Simulation summary

Task: estimate the MACE-MPA-0 (machine-learned potential) result for ordered InSb₀.₂₅As₀.₇₅ [P4̄3m].
Answer: empirically predicted hardness H_V 2.810 GPa, polycrystalline longitudinal sound velocity 3.680 km/s, transverse sound velocity v_t of the polycrystalline aggregate 1.867 km/s and elastic Debye temperature θ_D 197.6 K

Q: What does PET-OMat-S (machine-learned potential) give for zinc-blende GaP [F4̄3m]?
A: The empirically predicted hardness H_V is 7.513 GPa, the polycrystalline longitudinal sound velocity is 5.941 km/s, the transverse sound velocity v_t of the polycrystalline aggregate is 3.524 km/s and the elastic Debye temperature θ_D is 422.1 K.
Experiment gives it a Knoop hardness of 964 kgf/mm² (zincblende), a longitudinal speed of sound of 6.3 km/s, a transverse speed of sound of 3.75 km/s and a Debye temperature of 445 K (zincblende).

Q: What does GFN1-xTB (tight binding) give for zinc-blende Si₀.₅Ge₀.₅ [F4̄3m]?
A: The empirically predicted hardness H_V is 5.869 GPa, the polycrystalline longitudinal sound velocity is 5.954 km/s, the transverse sound velocity v_t of the polycrystalline aggregate is 3.280 km/s and the elastic Debye temperature θ_D is 381.9 K.

Task: estimate the MACE-MPA-0 (machine-learned potential) result for B3 AlSb.
Answer: empirically predicted hardness H_V 3.776 GPa, polycrystalline longitudinal sound velocity 4.591 km/s, transverse sound velocity v_t of the polycrystalline aggregate 2.461 km/s and elastic Debye temperature θ_D 263.6 K
When it is measured, the Knoop hardness is 4 GPa, the longitudinal speed of sound is 4.91 km/s, the transverse speed of sound is 2.84 km/s and the Debye temperature is 292 K (zincblende, 300 K).

Task: estimate the SevenNet-l3i5 (machine-learned potential) result for cubic diamond (C).
Answer: empirically predicted hardness H_V 57.42 GPa, polycrystalline longitudinal sound velocity 16.54 km/s, transverse sound velocity v_t of the polycrystalline aggregate 10.42 km/s and elastic Debye temperature θ_D 1912 K
Experimentally, it has a Knoop hardness of 7000 kgf/mm² (diamond, 298 K), a longitudinal speed of sound of 18.2 km/s (diamond, 298 K), a transverse speed of sound of 12.3 km/s (diamond, derived from measured elastic constants) and a Debye temperature of 2230 K (diamond, limit as T approaches 0 K).

Q: What does MACE-MPA-0+D3(BJ) (machine-learned potential) give for 3C-AlN?
A: The empirically predicted hardness H_V is 17.87 GPa, the polycrystalline longitudinal sound velocity is 10.66 km/s, the transverse sound velocity v_t of the polycrystalline aggregate is 6.043 km/s and the elastic Debye temperature θ_D is 913.5 K.
In the lab, AlN (P63mc) shows a Vickers hardness of 1180 kgf/mm² (ceramic, bulk sintered reference), a longitudinal speed of sound of 10.92 km/s (single crystal, average of measured single-crystal elastic constants) and a transverse speed of sound of 6.27 km/s (typical polycrystalline ceramic, density 3.23 g/cm3). In the lab, AlN (hexagonal, P63mc) shows a Debye temperature of 950 K (from elastic constants, from polycrystalline elastic constants).

Task: estimate the DFT (LDA) result for diamond-cubic Ge [Fd3̄m].
Answer: empirically predicted hardness H_V 7.554 GPa, polycrystalline longitudinal sound velocity 5.042 km/s, transverse sound velocity v_t of the polycrystalline aggregate 3.037 km/s and elastic Debye temperature θ_D 355.6 K
When it is measured, the microindentation hardness is 800 kgf/mm² (single crystal), the longitudinal speed of sound is 5400 m/s, the transverse speed of sound is 3.207 km/s (cubic, 0 K) and the Debye temperature is 370 K (diamond, 0 K).

Q: What does DFT-PBEsol give for α-Sn?
A: The empirically predicted hardness H_V is 3.379 GPa, the polycrystalline longitudinal sound velocity is 3.569 km/s, the transverse sound velocity v_t of the polycrystalline aggregate is 1.984 km/s and the elastic Debye temperature θ_D is 201.8 K.
In experiments on Sn (Fd-3m), the Debye temperature is 210 K (gray). In experiments on Sn (I41/amd), the longitudinal speed of sound is 3320 m/s (298 K, rolled) and the transverse speed of sound is 1.67 km/s (polycrystal, 295 K). In experiments on Sn (phase not stated), the Knoop hardness is 7.1 kgf/mm² (polycrystal, 100 g load).

Q: What does DFT-PBE give for InSb-I?
A: The empirically predicted hardness H_V is 2.940 GPa, the polycrystalline longitudinal sound velocity is 3.411 km/s, the transverse sound velocity v_t of the polycrystalline aggregate is 1.902 km/s and the elastic Debye temperature θ_D is 190.1 K.
In the lab, InSb (F-43m) shows a Knoop hardness of 223 kgf/mm² (zincblende, 300 K), a longitudinal speed of sound of 3.59 km/s (293 K), a transverse speed of sound of 1.91 km/s (293 K) and a Debye temperature of 202 K.

Task: estimate the GFN1-xTB (tight binding) result for zinc-blende GaAs [F-43m].
Answer: empirically predicted hardness H_V 4.497 GPa, polycrystalline longitudinal sound velocity 4.375 km/s, transverse sound velocity v_t of the polycrystalline aggregate 2.443 km/s and elastic Debye temperature θ_D 280.5 K
In experiments on it, the microindentation hardness is 721 kgf/mm² (zinc blende, 20 g load, PMT-3 microhardness tester), the longitudinal speed of sound is 5.24 km/s, the transverse speed of sound is 3.35 km/s (300 K) and the Debye temperature is 362 K (273.2 K, calorimetric).

Task: estimate the DFT-PBEsol result for zinc-blende GaSb.
Answer: empirically predicted hardness H_V 4.582 GPa, polycrystalline longitudinal sound velocity 4.043 km/s, transverse sound velocity v_t of the polycrystalline aggregate 2.335 km/s and elastic Debye temperature θ_D 252.5 K
When it is measured, the Knoop hardness is 4.41 GPa, the longitudinal speed of sound is 4.26 km/s (298 K), the transverse speed of sound is 2.52 km/s and the Debye temperature is 266 K (zincblende, 300 K).

Task: estimate the GFN1-xTB (tight binding) result for cubic GaN.
Answer: empirically predicted hardness H_V 8.224 GPa, polycrystalline longitudinal sound velocity 5.619 km/s, transverse sound velocity v_t of the polycrystalline aggregate 3.180 km/s and elastic Debye temperature θ_D 448.9 K
Experiment gives GaN (F-43m) a Knoop hardness of 1830 kgf/mm², or 17.95 GPa (zincblende). Experiment gives GaN (P63mc) a longitudinal speed of sound of 7.8 km/s (from the single-crystal elastic constants) and a transverse speed of sound of 4.44 km/s (from the single-crystal elastic constants). Experiment gives GaN (wurtzite, P63mc) a Debye temperature of 600 K.